Computed values

## Al₂CuInO₄ (space group P6̄m2), under uniaxial strain of -2.25% in the [112̄0] direction, other dimensions fixed
PBEsol results
remark: without LO-TO splitting
maximum zone-center phonon frequency (no LO-TO splitting): 802 cm-1

## ditungsten boride (space group I4/mcm), +5.4% [001]/[100] shear strain
rev-vdW-DF2 results
near-Fermi-level density of states (DOS, window half-width ≈ 0.2 eV): 0.543 states/eV per atom

## Hg3S2Se (space group P63mc), +1% biaxial strain in the (0001) plane
Stillinger-Weber (force field) results
E_strained − E_unstrained: 1.663 meV atom⁻¹
mean biaxial stress (tension positive): 1.012 GPa

## Ga₂Ni₄La₂Ca (space group C2/m)
r2SCAN results
ΔEf: -0.47 eV/atom

## MnFeCo2Pt4 (space group Pmm2)
SevenNet-0 (machine-learned potential) results
bulk modulus B: 151 GPa

## AgZn5 (space group P-62m)
HSE06 results
wavenumber of the lowest-lying optical phonon at the Brillouin zone centre (negative if imaginary): 97.86 cm-1

## Sr5PbSe6 (space group P-31m)
GAM results
ΔEf: -1.42 eV/atom

## Nb₂CuLaO₇Cl (space group P4/mmm)
PBEsol results
atomic volume: 14.4 Å3/atom

## ilmenite-type MgGeO3 (space group R-3), -1% uniaxial strain along [1-100]
optPBE-vdW results
atomic volume: 10.0 Å3/atom
experiment: unstrained MgGeO3 (R-3): volume 9.67 Å³/atom (diffraction)

## InAu₂RhLa₄ (space group R3̄m), P = 1.5 GPa
r2SCAN results
calculated E_gap: 0.00 eV

## Bi₂GeO₅ (space group Cmc2₁), (001) plane strained biaxially by -1.5%
HSE06 results
calculated E_gap: 3.62 eV
experiment: Bi2GeO5 (orthorhombic, Cmc21): optical gap 3.35 eV (powder, nanostructure, from absorption edge near 370 nm, nanosheet microflowers, UV-vis diffuse reflectance)

## NiPt₂Sc (space group I4/mmm)
PBEsol results
ΔEf: -0.78 eV/atom

## Ti2V3Cu (space group R-3m)
HSEsol results
near-Fermi-level density of states (DOS, window half-width ≈ 0.2 eV): 0.801 states/eV per atom
VRH shear modulus G: 75.90 GPa
E_VRH: 199.4 GPa
elastic constant C11: 265.6 GPa
elastic constant C12: 145.8 GPa
elastic constant C13: 111.8 GPa

## MoNb₃N₂ (space group P3m1)
r2SCAN results
calculated E_gap: 0.00 eV

## Al₂Zn₅Ca₂ (space group P4/mmm)
optPBE-vdW results
remark: without LO-TO splitting
maximum zone-center phonon frequency (no LO-TO splitting): 316 cm-1

## Ti2Ag3 (space group I4/mmm)
HSE06 results
calculated E_gap: 0.00 eV

## AgK₅O₂Se (space group P4/mmm), under uniaxial strain of +2% in the [001] direction, other dimensions fixed
PBEsol results
CBM effective mass: 0.52 mₑ

## PtSn₂WTe₈ (space group P3m1)
rev-vdW-DF2 results
ΔEf: -0.05 eV/atom

## KNbO3 (space group Pm-3m), -1% uniaxial strain along [001]
HSE06 results
atomic volume: 12.5 Å3/atom
experiment: unstrained KNbO3 (P4mm): volume 12.98 Å³/atom (diffraction)

## GaNiIrCd (space group F4̄3m)
LDA results
calculated E_gap: 0.00 eV

## Sn₄Nb (space group I4̄2m)
PBEsol results
near-Fermi-level density of states (DOS, window half-width ≈ 0.4 eV): 0.509 states/eV per atom

## HgCdBeSe₃ (space group P3m1)
HSE06 results
atomic volume: 25.0 Å3/atom

## InHSe (space group P1̄)
SevenNet-l3i5 (machine-learned potential) results
remark: doubtful: it includes the strain energy of another functional's geometry
ΔEf: -0.34 eV/atom

## Al₃CoTi₄ (space group Cm), (001) plane strained biaxially by +0.5%
SOGGA11 results
near-Fermi-level density of states (DOS, window half-width ≈ 0.2 eV): 0.962 states/eV per atom

## cadmium hafnate (space group R3̄)
HSE06 results
calculated E_gap: 4.58 eV

## C12H6Se6 (space group C2/c), at 4 GPa
r2SCAN+D3(BJ) results
atomic volume: 12.4 Å3/atom
experiment: C12H6Se6 (C2/c) at ambient pressure: volume 16.01 Å³/atom (295 K, diffraction)

## Cu₄Cr (space group I4/m)
PBEsol results
mass density: 8.617 g cm⁻³
average nearest-neighbor distance ⟨dNN⟩: 2.539 angstrom
lattice parameter a: 5.721 angstrom
cell length c: 3.605 angstrom
average distance from the Cu site to its 12 nearest neighbors: 2.554 angstrom

## Zr₆CSb (space group R3̄)
SevenNet-0 (machine-learned potential) results
bulk modulus B: 76 GPa

## SnLa₄AsTe₂ (space group P2/m)
r2SCAN+SOC results
atomic volume: 33.7 Å3/atom

## CoFe₄Mn₃ (space group P2/m), P = 20 GPa
BEEF-vdW results
near-Fermi-level density of states (DOS, window half-width ≈ 0.2 eV): 1.407 states/eV per atom
DOS spin polarization near EF: 26.76 %
maximum spin magnetic moment on a single atom: 2.064 μB

## In₅Co₄Fe (space group P4/mmm)
TM results
remark: doubtful: it includes the strain energy of another functional's geometry
ΔEf: 0.08 eV/atom

## α-tin selenide (space group Pnma)
GLLB-SC results
CBM effective mass: 0.22 mₑ